Simulation summary

| Crystal | Space group | Functional | Remark | Result | measured |
|---|---|---|---|---|---|
| RbNaCoMnSe3 | C2/m | r2SCAN | - | site magnetic moment (max.) 4.11 μB; magnetization 0.00 T; E(lowest non-FM order) − E(FM) -188 meV per magnetic atom | - |
| Bi₂Ni₂O₅ | #139 | r2SCAN+U+rVV10 | - | site magnetic moment (max.) 1.64 μB; magnetization 0.00 T; magnitude of the spin polarisation of the Fermi-level density of states 0.00 %; E(lowest non-FM order) − E(FM) -43 meV per magnetic atom | - |
| Cu₂Mg₂CdNiV₄O₁₆ | #12 | r2SCAN+U | - | site magnetic moment (max.) 1.70 μB; magnetization 0.00 T; E(lowest non-FM order) − E(FM) -5.9 meV per magnetic atom | - |
| BaMnSc₂S₅ | #36 | r2SCAN | - | site magnetic moment (max.) 4.27 μB; magnetization 0.00 T; E(lowest non-FM order) − E(FM) -15 meV per magnetic atom | - |
| Sr₂RuIO₆ | #2 | r2SCAN | the magnetic order is undecided | site magnetic moment (max.) 1.30 μB; magnetization 0.08 T; magnitude of the spin polarisation of the Fermi-level density of states 71 %; E(lowest non-FM order) − E(FM) -45 meV per magnetic atom | - |
| lithium iron(III) diphosphate | #2 | r2SCAN+U | - | site magnetic moment (max.) 4.01 μB; magnetization 0.00 T; E(lowest non-FM order) − E(FM) -45 meV per magnetic atom | LiFeP2O7 (P21): ordered moment = 4.6 μB (for Fe, at 1.5 K) |
| CoMnFeCrN₄ | #51 | r2SCAN | - | site magnetic moment (max.) 3.36 μB; magnetization 0.66 T; magnitude of the spin polarisation of the Fermi-level density of states 34 %; E(lowest non-FM order) − E(FM) -53 meV per magnetic atom | - |
| MnIrAl | #123 | r2SCAN | - | site magnetic moment (max.) 3.77 μB; magnetization 0.00 T; magnitude of the spin polarisation of the Fermi-level density of states 0.00 %; E(lowest non-FM order) − E(FM) -177 meV per magnetic atom | - |
| CaCr₂Bi₂ | #11 | r2SCAN | - | site magnetic moment (max.) 3.27 μB; magnetization 0.00 T; magnitude of the spin polarisation of the Fermi-level density of states 0.00 % | - |
| Mg3NiMo4N8 | P63/mmc | r2SCAN | - | site magnetic moment (max.) 1.50 μB; magnetization 0.00 T; E(lowest non-FM order) − E(FM) -14 meV per magnetic atom | - |
| BaV₄Sb₁₂ | #204 | r2SCAN | - | site magnetic moment (max.) 2.16 μB; magnetization 0.00 T; magnitude of the spin polarisation of the Fermi-level density of states 0.00 %; E(lowest non-FM order) − E(FM) -8 meV per magnetic atom | - |
| Cu₂MnTiO₆ | #10 | r2SCAN+U | - | site magnetic moment (max.) 2.56 μB; magnetization 0.00 T; E(lowest non-FM order) − E(FM) -21 meV per magnetic atom | - |